DFT results

SnSrTi2O6 (P4/mmm); GGA-PBE; cell volume per atom 12.3 Å³ per atom
indium gallium nitride InGaN2 (Cm); GFN1-xTB (tight binding); cell volume per atom 14.9 Å³ per atom
molybdenum phosphide (P-6m2); r²SCAN; cell volume per atom 14.4 Å³ per atom; vs experiment: volume = 14.35 Å³/atom (diffraction)
intermetallic MnFe2Ni3 (P2/m); SevenNet-l3i5 (machine-learned potential); cell volume per atom 11.3 Å³ per atom